DFT results

1. trigonal TiGeSi2O8 (space group P3, no. 143): GGA-PBEsol electron effective mass 3.11 electron masses
2. CaAg2Se4 (space group I41/a), at 2 GPa: PET-MAD-S 1.6 (machine-learned potential) (remark: doubtful: it relaxed to a cell whose proportions differ from the given one's by over 8%) volume 24.2 Å³ per atom
3. tetragonal BaMoS4 (space group I4_1/a, no. 88): r²SCAN calculated band gap 1.32 eV
4. triclinic C4H8N3O4P (space group P1, no. 1), at p = 1.5 GPa: rVV10 (remark: doubtful) electron effective mass 2.64 electron masses
5. monoclinic BaPdSe2O6 (space group C2/c, no. 15): r²SCAN calculated band gap 1.91 eV; vs experiment: band gap = 2.15 eV (powder, diffuse reflectance absorption edge)
6. rhombohedral Fe5Co2Pd (space group R3m, no. 160): GGA-PBEsol magnetic moment 2.12 μB per atom
7. orthorhombic Pt4Co2PdNi (space group Amm2, no. 38): PET-OMat-S (machine-learned potential) formation energy -0.03 eV per atom
8. tetragonal Sr2Pd4As3 (space group I-4m2, no. 119), ε_biax = +1% in the (001) plane, all other strains zero: PET-OMat-S (machine-learned potential) energy relative to the unstrained cell 2.155 meV/atom, mean in-plane stress, positive in tension 1.590 GPa
9. monoclinic C14H20CuF12N2O2 (space group P2/c, no. 13), at p = 1.5 GPa: PBEsol+DMFT largest lasting moment of a d shell in the paramagnet 0.769 μB, largest instantaneous moment of a d shell 0.894 μB
10. rhombohedral CaFeSb2O6 (space group R3, no. 146), with the lattice vectors of CaFeBi2O6: r²SCAN largest spin moment on one atom 3.680 μB, median energy of the optical transitions 5.292 eV
11. orthorhombic LuCrB4 (space group Cmmm, no. 65): OFR2 formation energy -0.70 eV per atom
12. trigonal HfTiVTe6 (space group P3m1, no. 156): rev-vdW-DF2 density of states within about 0.2 eV of the Fermi level 0.564 states/eV per atom, spin polarisation near the Fermi level 38.34 %, largest spin moment on one atom 1.342 μB
13. tetragonal Zr2Ni2GeSb (space group I-42d, no. 122): GGA-PBEsol volume 17.5 Å³ per atom
14. monoclinic Mo3VSe4Te4 (space group Pm, no. 6): r2SCAN+rVV10 shortest distance from Te to its first shell of neighbours 2.682 Å, longest distance from Te to its first shell of neighbours 2.729 Å
15. SrNbSe3 (space group Pm-3m): rSCAN density of states within about 0.2 eV of the Fermi level 0.336 states/eV per atom
16. triclinic TiSOCl6 (space group P-1, no. 2), ε_biax = -3% in the (001) plane, all other strains zero: SOGGA11 hole mass (harmonic mean over directions) 2.747 m_e